Simulation summary

InAl3N2As2 (P3m1) / MACE-MPA-0 (machine-learned potential) / average volume per atom: 18 Å3/atom
platinum ditelluride (PtTe2) (Pnnm) / optB86b-vdW / average volume per atom: 26 Å3/atom [observed: PtTe2 (P-3m1): volume = 24.43 Å³/atom (diffraction)]
tantalum diphosphide (TaP2) (C2/m) / PET-OMAD-S (machine-learned potential) / average volume per atom: 16 Å3/atom
LaNiSi (I41md) / MACE-MPA-0 (machine-learned potential) / average volume per atom: 21 Å3/atom